Calculated properties

Compound & Space group & Case & Theory & Remark & Result & measured \\
\hline
3C-SiC (110) surface & - & H-terminated 4.6 Å slab & HSE06@PBE & - & ionization potential 5.86 eV & - \\
As1 Nb4 P5 Ta2 & Cm & As$_{P}^{×}$ (site 2 of 5), vs. pure elements, 36 atoms/cell & optB86b-vdW & doubtful: it includes the strain energy of another functional's geometry & formation energy 0.84 eV & - \\
Br1 K1 O3 (11$\bar{2}$0) surface & R3m & 18.1 Å thin film & PBEsol & - & ionization potential 6.41 eV & - \\
ordered In$_{0.125}$Ga$_{0.625}$Sc$_{0.25}$N & P$\bar{4}$2m & Zn$_{Sc}$ (site 1 of 2), 1 out of 4 & PBEsol & - & lattice constant a 4.586 Å; lattice constant c 9.417 Å; mean distance from the doped site to its 4 nearest neighbours 2.021 Å; change in volume per atom -1.183 % & - \\
ordered Hf$_{0.5}$Ti$_{0.5}$Sb$_{0.5}$P$_{0.5}$ & P6$_3$mc & Cl$_{P}$, 1 out of 8 & PBE & - & density of states within about 0.4 eV of the Fermi level 0.380 states/eV per atom & - \\
tetragonal WO$_3$ & P4/nmm & Ta$_{W}$, 1 out of 8 & PET-OMAD-S (machine-learned potential) & - & substitution energy -0.93 eV & - \\
B1 Co2 P1 W2 (010) surface & Pmn2$_1$ & 17.5 Å thin film & PBEsol & - & surface energy 3.04 J/m² & - \\
As1 In3 P1 Sb1 (100) surface & Imm2 & 8.6 Å thin film & LDA & - & ionization potential 4.85 eV & - \\
orthorhombic tridymite (SiO$_2$) & C222$_1$ & - & Vashishta (force field) & - & volume 14.4 Å³ per atom & volume = 15.08 Å³/atom (diffraction) \\
ordered W$_{0.5}$Mo$_{0.5}$S$_2$ & C2/m & sheet, 1-layer-thick film & PBE & - & calculated smallest direct gap 1.835 eV & bulk W0.5Mo0.5S2 (alloy, P63/mmc): smallest direct gap = 1.92 eV (80 K, reflectance) \\
Al1 Li1 Se2 & I$\bar{4}$2d & - & PBEsol & - & density 3.448 g/cm³; mean distance to the nearest neighbour 2.436 Å; lattice constant a 5.880 Å; lattice constant c 10.69 Å; mean distance from Al to its 4 nearest neighbours 2.399 Å & - \\
Au2AgSn & P-6m2 & (11-20) surface, 4.2 Å film & LDA & - & work function 4.61 eV & - \\
ordered Ga$_{0.5}$Al$_{0.5}$As (100) surface & Pmn2$_1$ & 8.1 Å thin film & LDA & - & calculated band gap 1.06 eV & - \\
C3 Si1 & P$\bar{4}$m2 & - & MS2 & - & volume 8.0 Å³ per atom & - \\
Br3 Cl1 H8 Li4 O4 & Pm & - & MACE-MPA-0 (machine-learned potential) & - & volume 13.2 Å³ per atom & - \\
ordered Sc$_{0.5}$In$_{0.5}$N & Pmm2 & - & PBEsol & - & bulk modulus 194 GPa & - \\
SnGe2CSi8 & P1 & - & PET-OMAD-S (machine-learned potential) & - & shear modulus (Hill average) 48.93 GPa; Young's modulus (Hill average) 123.8 GPa; highest zone-centre vibration of the computed cell 648.2 cm⁻¹; energy of mixing from SnGeSi4 and GeCSi4 in the P-1 structure 82.78 meV/atom; Poisson's ratio (Hill average) 0.265; Vickers hardness (empirical estimate) 7.388 GPa & - \\
Al1 O3 Y1 (11$\bar{2}$0) surface & R$\bar{3}$c & 8.0 Å thin film & PBE0@PBE & - & calculated band gap 6.25 eV & - \\
Cu5 Mg1 S6 & Cm & Al$_{Cu}$ (site 1 of 5), 10% Al-doped & PBE & - & lattice constant a 14.05 Å; lattice constant b 3.752 Å; lattice constant c 8.966 Å; mean distance from the doped site to its 4 nearest neighbours 2.295 Å; change in volume per atom 1.302 % & - \\
ordered K$_{0.5}$Rb$_{0.5}$Au & Fm$\bar{3}$m & Ba$_{Rb}$, 25% Ba-doped & PBEsol & - & calculated gap between filled and empty levels 0.000 eV & - \\
Ag1 P1 S1 Te1 & Cc & - & PBEsol & - & bulk modulus 24 GPa & - \\
ordered Sb$_2$S$_{0.5}$Se$_{0.5}$Te$_2$ & P1 & Cu$_{i}^{×}$, 30 atoms/cell & LDA & - & calculated widest gap near the Fermi level 0.383 eV; calculated gap between filled and empty levels 0.000 eV & - \\
ordered Ta$_{0.5}$Nb$_{0.5}$P & Pc & - & rev-vdW-DF2 & - & calculated band gap 0.00 eV & - \\
LiTlGe & P63mc & (10-10) surface, 7.8 Å film & PBEsol & - & density of states within about 0.2 eV of the Fermi level 0.328 states/eV per atom & - \\
MgZnO2 & P3m1 & (11-20) surface, 8.2 Å film & PBEsol & - & ionization potential 5.73 eV & - \\
vacancy-ordered double perovskite Rb$_2$SnBr$_6$ (111) surface & - & 12.7 Å thin film & LDA & - & electron affinity 5.27 eV & - \\
La1 Sb1 Te1 & P4/nmm & - & PBE & - & volume 31.4 Å³ per atom & - \\
Cu3 Pt1 & C2/m & - & PET-MAD-S 1.6 (machine-learned potential) & - & formation energy -0.12 eV per atom & Cu3 Pt1 (Pm-3m): formation enthalpy = -43.19 kJ/mol (powder, direct synthesis calorimetry) \\
Ag1 Al1 Co4 Ti2 (100) surface & Cmmm & 6.0 Å thin film & PBEsol & - & surface energy 2.45 J/m² & - \\
CsCl & Pm-3m & (110) surface, 14.0 Å film & HSE06@PBE & - & electron affinity 0.71 eV & - \\
ferroelectric orthorhombic HfO$_2$ & - & O$_{i}^{×}$, Hf-rich environment, 24 atoms per supercell & r2SCAN & - & formation energy 7.72 eV & - \\
Co2PBr & P-6m2 & (11-20) surface, 9.6 Å film & PBEsol & - & work function 5.26 eV & - \\